Mn3MoSe4 (P-43m, no. 215), in the MoMn3Te4 lattice by r2SCAN (remark: doubtful) => calculated band gap 0.00 eV
RbCl2 (I4/mmm, no. 139), biaxial ε∥ = -1.5%, (110) plane by HSE06 => calculated band gap 4.18 eV
Al2CaAs2 (R-3m, no. 166) by HSE06 => calculated band gap 0.77 eV
NbTaAsO7F (Amm2, no. 38) by HSE06 => calculated band gap 1.46 eV
H4FeO2Cl2 (C2/m) by PBEsol (remark: doubtful) => calculated band gap 0.00 eV
Ni3CoPd2Ir2Si4 (Amm2, no. 38) by HSE06 => calculated band gap 0.00 eV
TiSOCl6 (P-1, no. 2), biaxial ε∥ = -3%, (001) plane by LDA => calculated band gap 2.19 eV
Co2UGe2 (I4/mmm, no. 139), biaxial ε∥ = +0.8%, (001) plane by r2SCAN => calculated band gap 0.00 eV; vs experiment: unstrained Co2UGe2 (LT, ThCr2Si2 type, I4/mmm): band gap = 0 eV (a metal, no gap)
Rh2CrCa (P4/mmm, no. 123) by r²SCAN+SOC => calculated band gap 0.00 eV
ordered RbTe0.75Se0.25 (Pm, no. 6), +3% biaxial strain in (001), no Poisson relaxation by PBEsol => calculated band gap 0.86 eV
carbon dioxide phase III, pressure: 8 GPa by HSE06+D3 (remark: doubtful: two programs disagree under rVV10) => calculated band gap 8.21 eV
W3TaSSe7 (P3m1, no. 156), uniaxial [11-20] strain of -1% by vdW-DF-cx => calculated band gap 0.00 eV
ZrTa2Se4Te2 (P3m1), on the lattice of ZrPt2Se4Te2 by HSE06 => calculated band gap 0.00 eV
YAuOS (Cmme) by GW (G₀W₀@r²SCAN) => calculated band gap 0.90 eV
C17H22B10 (P-1, no. 2), pressure: 2 GPa by r²SCAN+D3(BJ) => calculated band gap 1.93 eV
niobium diarsenide (C2/m, no. 12), C2/m starting geometry by B3PW91 (remark: doubtful) => calculated band gap 0.50 eV; vs experiment: band gap = 0 eV (a metal, no gap)
Pd4AuCuSn2 (Pmmm), -1.5% biaxial strain in the (001) plane by HSE06 => calculated band gap 0.00 eV
Cd3SbCl3 (Pm-3m, no. 221) by sX-LDA => calculated band gap 0.00 eV
C4H10F4SiS2 (P2_1/c, no. 14) by GW (G₀W₀@r²SCAN) => calculated band gap 8.49 eV
C10H7Sb3 (P-1, no. 2), pressure: 1.5 GPa by r²SCAN+D3(BJ) => calculated band gap 0.38 eV
SrTeO3 (P21/c) by DD-r²SCANH => calculated band gap 6.10 eV
SnIn7Ba2 (P-4m2, no. 115), uniaxial [110] strain of -0.5% by PBEsol => calculated band gap 0.00 eV
C23H6F10O2S2 (P-1), at 1 GPa by HISS => calculated band gap 1.99 eV
ordered Sn0.75Si0.25O2 (I-42m, no. 121) by HSE06 => calculated band gap 3.10 eV